Simulation summary

As measured, unstrained SiC (phase not stated) has a static permittivity of 9.72 (300 K). r²SCAN gives 21H-SiC (P3m1) (-1.5% biaxial strain in the (0001) plane) a static permittivity of 9.8.
PET-OMat-S (machine-learned potential) gives Co₂Ge₃Zr (I4/mmm) (-1% biaxial strain parallel to (001)) an energy relative to the unstrained cell of 1.890 meV/atom and a mean in-plane stress, positive in tension of -2.002 GPa.
MACE-MPA-0 (machine-learned potential) predicts that Al₄Pt₃Ru (P4/mmm) has a shear modulus (Hill average) of 69.37 GPa, a Young's modulus (Hill average) of 187.9 GPa, an elastic constant C11 of 309.6 GPa, an elastic constant C12 of 144.2 GPa, an elastic constant C13 of 191.3 GPa and an elastic constant C33 of 261.5 GPa.
GGA-PBEsol predicts that As₅Ga₆Sb (Pm) has an energy of formation of -0.26 eV per atom.
GGA-PBEsol gives AsK₃P₂ (C2/c) (+1.6% [100] uniaxial strain, lateral dimensions fixed) an energy relative to the unstrained cell of 0.672 meV/atom and a uniaxial stress, positive in tension of 0.437 GPa.
RPA@r²SCAN gives FeKO₃ (Pm3̄m) an energy of formation of -1.22 eV per atom.
HSE predicts that Ag₃Pt₂ (I4/mmm) has a density of states within about 0.2 eV of the Fermi level of 0.306 states/eV per atom, a shear modulus (Hill average) of 43.99 GPa, a Young's modulus (Hill average) of 119.8 GPa, an elastic constant C11 of 243.6 GPa, an elastic constant C12 of 81.39 GPa and an elastic constant C13 of 118.7 GPa.
HSE predicts that MnRbSb (P4/nmm) (remark: doubtful) has a hole mass (harmonic mean over directions) of 0.559 m_e.
r²SCAN gives NiO₈Pt₃ (P3̄m1) a mean electron mass of 1.93 electron masses.
r²SCAN predicts that SnZr₂ (P4/nmm) has an elastic constant C33 of 212.7 GPa, an elastic constant C44 of 45.69 GPa and a Poisson's ratio (Hill average) of 0.343.
r²SCAN+rVV10 gives Ba₂GeO₆Sn (P4/mmm) an energy of formation of -2.48 eV per atom.
M05-2X predicts that SiSn (I-4) (-1.6% biaxial strain in the (001) plane) has a theoretical smallest direct gap of 3.131 eV.
GGA-PBEsol gives As₃Ga₄InSb₂ (Imm2) a volume of 26.1 Å³ per atom.
HSE predicts that AuPd₉Sn₂ (P3̄m1) has a density of states within about 0.4 eV of the Fermi level of 0.326 states/eV per atom.
GGA-PBEsol gives Ba2Bi2S7 (Imma) a theoretical band gap of 0.00 eV.
GGA-PBEsol predicts that AgSnU (P6₃/mmc) has a volume of 21.1 Å³ per atom.
GGA-PBEsol predicts that Ba₃S₆Ta (C2/m) has a density of states within about 0.2 eV of the Fermi level of 0.853 states/eV per atom.
GGA-PBEsol predicts that CoMo (Pnma) has a density of 10.24 g/cm³, a mean distance to the nearest neighbour of 2.479 Å, a lattice constant a of 4.630 Å, a lattice constant b of 4.180 Å, a lattice constant c of 5.193 Å and a mean distance from the Mo site to its 11 nearest neighbours of 2.608 Å.
r²SCAN+SOC predicts that OPRuY (P4/nmm) (-1% biaxial strain parallel to (001)) has a density of states within about 0.2 eV of the Fermi level of 0.265 states/eV per atom.
Experiment gives Ag (Fm-3m) a volume of 17.05 Å³/atom (293 K, diffraction). GGA-PBEsol gives Ag a volume of 16.6 Å³ per atom.
r²SCAN predicts that Ag₂CaSi₂ (I4/mmm) (-1.2% biaxial strain parallel to (100)) has a lattice constant c of 10.42 Å, a density of 5.527 g/cm³, a mean distance to the nearest neighbour of 2.576 Å, a shortest distance from Ag to its first shell of neighbours of 2.573 Å, a longest distance from Ag to its first shell of neighbours of 2.591 Å and a strain normal to the (100) plane of 0.843 %.
As measured, unstrained MgO6Ta2 (P42/mnm) has a volume of 11.38 Å³/atom (diffraction). r²SCAN predicts that MgO₆Ta₂ (P4₂/mnm) (under uniaxial strain of -1.5% in the [110] direction) has a volume of 11.3 Å³ per atom.
r²SCAN+D3(BJ) gives C₄H₉P₇ (P2₁/m) a volume of 13.8 Å³ per atom.
r²SCAN+D3(BJ) predicts that ZrNbSnS6 (Cm) has an energy of formation of -1.17 eV per atom.
PET-MAD-S 1.6 (machine-learned potential) gives IrSi (P63/mmc) a bulk modulus of 216 GPa.
r²SCAN predicts that HfN₄Y₃ (Cmmm) has a lattice constant a of 6.785 Å, a lattice constant b of 9.558 Å, a lattice constant c of 3.370 Å, a density of 7.617 g/cm³ and a mean distance to the nearest neighbour of 2.341 Å.
r²SCAN gives AgCaPdSn₂ (F222) (F222 ordering) a theoretical band gap of 0.00 eV.
PET-OMat-S (machine-learned potential) predicts that MnNi₂Pt (P4/mmm) has a volume of 12.6 Å³ per atom.
LDA+U gives CuInO₄Sb (Imma) a density of states within about 0.4 eV of the Fermi level of 0.226 states/eV per atom.
r²SCAN+D3(BJ) gives GaIn₂STe₂ (P4mm) a lattice constant a of 3.694 Å, a lattice constant c of 12.53 Å, a density of 5.697 g/cm³, a mean distance to the nearest neighbour of 2.833 Å, a shortest distance from Te to its first shell of neighbours of 2.835 Å and a longest distance from Te to its first shell of neighbours of 3.041 Å.
GGA-PBEsol gives Ge₁₂SiSn₃ (R3m) (-0.8% biaxial strain parallel to (0001)) an energy relative to the unstrained cell of 1.389 meV/atom and a mean in-plane stress, positive in tension of -1.128 GPa.
GGA-PBEsol gives CoHg₄Y₅ (P4/mmm) (under 2 GPa) a density of states within about 0.2 eV of the Fermi level of 0.885 states/eV per atom, a spin polarisation near the Fermi level of -4.64 % and a largest spin moment on one atom of 0.889 μB.